First-principles data

Crystal; Symmetry; Theory; Average volume per atom [Å³/atom]; expt.
AlPO4 (aluminum phosphate); Cc; r2SCAN+rVV10; 15.1; AlPO4 (P3121): volume = 12.89 Å³/atom (diffraction)
BiLiSe2; Fd-3m; r2SCAN+rVV10; 23.9; -
CaC2O2N2 (calcium cyanate); R-3; HSE06; 11.1; -
Li2Y2S3; R-3m; r2SCAN+rVV10; 18.5; -